First-principles data

1. KBiSe$_2$ (R3m), at 6 GPa: r2SCAN volume 27.1 Å³/atom; vs experimental value: KBiSe2 (R-3m) at ambient pressure: volume = 30.22 Å³/atom (298 K, diffraction)
2. Mg$_3$HgTe$_4$ (P$\bar{4}$3m): PET-OMat-S+D3(BJ) (machine-learned potential) volume 33.5 Å³/atom
3. chalcopyrite-type zinc tin antimonide, +1.5% biaxial strain in the (110) plane: HISS volume 31.8 Å³/atom
4. Ni$_5$GeGa (P4/mmm): r²SCAN+rVV10 volume 11.9 Å³/atom
5. Zr4Ta (P-1): r2SCAN volume 22.1 Å³/atom
6. RbBrF2 (P63/mmc), -1% biaxial strain in the (0001) plane: LDA volume 24.3 Å³/atom
7. Ti3Ni3GeSi2 (P-62m): OFR2 volume 13.1 Å³/atom
8. chromium metal (Im$\bar{3}$m): PBEsol volume 11.1 Å³/atom; vs experimental value: volume = 11.99 Å³/atom (diffraction)
9. HfTi$_3$N$_4$ (Pmmm): MACE-MPA-0 (machine-learned potential) volume 10.2 Å³/atom
10. CdZrF6 (Fm-3m), at 16 GPa: PBEsol volume 16.2 Å³/atom
11. In$_2$TeS$_4$ (C2/m): LDA volume 24.2 Å³/atom
12. In$_3$AlP$_4$ (P3m1): HISS+SOC volume 23.9 Å³/atom
13. TiMoAl$_2$ (Imm2): HSE06 volume 15.4 Å³/atom
14. Na$_2$CdO$_2$ (I4/mmm): PBEsol volume 15.4 Å³/atom
15. K$_2$TaNbO$_6$ (R3): PET-OMAD-S (machine-learned potential) volume 15.1 Å³/atom
16. Rh$_3$Sb (I4/mmm): HSE06 volume 14.9 Å³/atom
17. vanadium diarsenide (P6$_4$22): PET-OMat-S (machine-learned potential) volume 15.7 Å³/atom
18. Al2NP (Pmc21), -2% biaxial strain in the (010) plane: r2SCAN volume 14.3 Å³/atom
19. CaZnSi (Cmcm): PET-MAD-S 1.6 (machine-learned potential) volume 21.1 Å³/atom
20. TiVMoCo (F$\bar{4}$3m): SCAN volume 13.4 Å³/atom
21. P$_4$Se$_3$O$_4$ (Amm2): PBEsol volume 18.9 Å³/atom
22. SbAs$_3$O$_4$F$_4$ (P1): rVV10 volume 16.8 Å³/atom
23. AgHg$_2$TlTe$_4$ (I$\bar{4}$2m): LDA volume 33.3 Å³/atom
24. MgPt$_4$AgSb (P4/mmm): HSE12+SOC volume 17.0 Å³/atom
25. NaAg2BiBrCl5 (P1): PBEsol volume 25.9 Å³/atom
26. Ta$_7$Ir (Pm$\bar{3}$): PBEsol volume 17.3 Å³/atom
27. HgZrF$_6$ (R$\bar{3}$): PET-MAD-S 1.6 (machine-learned potential) (remark: doubtful: it relaxed to a cell whose proportions differ from the given one's by over 8%) volume 16.6 Å³/atom
28. RaCd$_2$Sb$_2$ (P$\bar{3}$m1), at 4 GPa: r²SCAN-L volume 31.3 Å³/atom
29. Ca$_6$ZrSe$_8$ (Fm$\bar{3}$m): r²SCAN+D3(BJ)-ATM volume 26.8 Å³/atom
30. Zn3STe2 (Imm2): r²SCAN+rVV10 volume 24.9 Å³/atom
31. MgAgAlTe$_3$ (Cm): HSE03 volume 32.0 Å³/atom
32. Ti$_2$W$_2$CN (Imm2): SG4 volume 12.1 Å³/atom